First-principles data

PET-OMAD-S (machine-learned potential) gives KMgP (P4/nmm) a volume of 24.5 Å³ per atom.

GGA-PBEsol predicts that Al2AsSb (P-4m2) (+0.75% biaxial strain in the (001) plane) has a volume of 26.1 Å³ per atom.

In experiments on BPO4 (I-4) at ambient pressure, the volume is 10.38 Å³/atom (diffraction). PET-OMat-S (machine-learned potential) predicts that cristobalite-type BPO₄ (I4̄) (under an applied pressure of 3 GPa) has a volume of 10.5 Å³ per atom.

Measurements on TiRu (Pm-3m) find a volume of 14.42 Å³/atom (diffraction). GGA-PBEsol gives CsCl-type TiRu a volume of 14.1 Å³ per atom.

DFT-LDA gives MgCdSe2 (R3m) a volume of 26.7 Å³ per atom.

GGA-PBE predicts that B2 N1 P1 (P4̄m2) (+4.5% uniaxial strain parallel to [001]) has a volume of 9.0 Å³ per atom.

vdW-DF2 gives N1 Na1 O1 Si1 (R3m) a volume of 17.5 Å³ per atom.

SevenNet-0 (machine-learned potential) predicts that Mo1 N1 Si1 W1 (Pmm2) has a volume of 13.2 Å³ per atom.

DFT-LDA predicts that Co1 Cu2 Ti1 (P4mm) has a volume of 11.7 Å³ per atom.

r2SCAN meta-GGA predicts that Ge2SiC (P-4m2) (-3% biaxial strain in the (001) plane) has a volume of 15.7 Å³ per atom.

Measurements on Cd1 Se1 (P63mc) find a volume of 28.05 Å³/atom (diffraction). GGA-PBEsol predicts that Cd1 Se1 (P6₃/mmc) has a volume of 22.7 Å³ per atom.

When ZnS (F-43m) at ambient pressure is measured, the volume is 19.84 Å³/atom (diffraction). Stillinger-Weber (force field) predicts that zinc-blende ZnS (F-43m) (at 5 GPa) has a volume of 18.9 Å³ per atom.